DFT results

r2SCAN run on rhombohedral La4PdCu2Si3HCl (#160) finished: E_f = -1.01 eV/atom
r2SCAN run on rhombohedral NaHf4N5 (#166) finished: E_f = -1.74 eV/atom
r2SCAN run on monoclinic In6S7 (#11) finished: E_f = -0.71 eV/atom
r2SCAN run on CsSc6Ir6Al2Te2 (P-4m2) finished: E_f = -1.16 eV/atom
HSE06 run on triclinic Ba11BiCu6W6O36 (#1) finished: E_f = -2.23 eV/atom
r2SCAN run on monoclinic BiIn2O3F3 (#13) finished: E_f = -2.16 eV/atom
r²SCAN+rVV10 run on tetragonal CdS (#136) finished: E_f = -0.74 eV/atom; vs lab value: CdS (P63mc): formation enthalpy = -161.92 kJ/mol, or -0.83909 eV/atom (298 K)
r²SCAN+rVV10 run on PaO(BO3) (Amm2) finished: E_f = -3.30 eV/atom
r2SCAN run on rhombohedral Pt3Ag (#166) finished: E_f = -0.03 eV/atom
HSEsol run on monoclinic Pb7HgAl16Se16S16 (#3) finished: E_f = -0.96 eV/atom
r2SCAN run on tetragonal Pd2W4O11Te2 (#139) finished: E_f = -1.79 eV/atom
r2SCAN run on tetragonal TiSn4Ge3O12 (#122) finished: E_f = -1.74 eV/atom
r2SCAN run on monoclinic La3CuSnSe3 (#9) finished: E_f = -1.64 eV/atom
r2SCAN run on monoclinic Li2As7Te12 (#8) finished: E_f = -0.12 eV/atom
r²SCAN+rVV10 run on Tl2In2SiSe6 (I4/mcm) finished: E_f = -0.61 eV/atom
r2SCAN run on tetragonal Sc2Ta2W3Re2 (#139) finished: E_f = -0.19 eV/atom
r²SCAN+rVV10 run on triclinic CsZn4Ga5Se12 (#1) finished: E_f = -0.86 eV/atom
r²SCAN+rVV10 run on defect chalcopyrite ZnGa2Te4 finished: E_f = -0.45 eV/atom
r2SCAN run on tetragonal Pt2ZnAl2Si (#115) finished: E_f = -0.74 eV/atom
r2SCAN run on monoclinic Sc2ReSi2 (#12) finished: E_f = -0.73 eV/atom
HSE06 run on triclinic Mg2HfSn3I14 (#1) finished: E_f = -0.85 eV/atom
r²SCAN+U run on V2O5 (P42/mbc) finished: E_f = -2.27 eV/atom; vs lab value: V2O5 (Pmmn): formation enthalpy = -1550 kJ/mol (298 K, Kubaschewski thermochemical tables)
PBEsol run on tetragonal Ti2IrSn (#139) finished: E_f = -0.56 eV/atom
HSEsol run on MgCdS2 (P-4m2) finished: E_f = -1.16 eV/atom
r2SCAN run on monoclinic Sr2MgSbO5F (#7) finished: E_f = -2.81 eV/atom
HSE06 run on monoclinic Sr2ZnO3 (#15) finished: E_f = -2.34 eV/atom
r2SCAN run on NaLuPt6Au2B2 (P6/mmm) finished: E_f = -0.62 eV/atom
r2SCAN run on hexagonal Pt2As (#194) finished: E_f = -0.29 eV/atom
r²SCAN+rVV10 run on trigonal Ca6Bi2S9 (#164) finished: E_f = -1.87 eV/atom
r²SCAN+rVV10 run on Mg5Cd3Hf4O16 (Pm) finished: E_f = -2.89 eV/atom
r2SCAN run on tetragonal Fe3AlSi2 (#123) finished: E_f = -0.27 eV/atom
PBEsol run on cubic Na7O2(PO4) (#198) finished: E_f = -1.75 eV/atom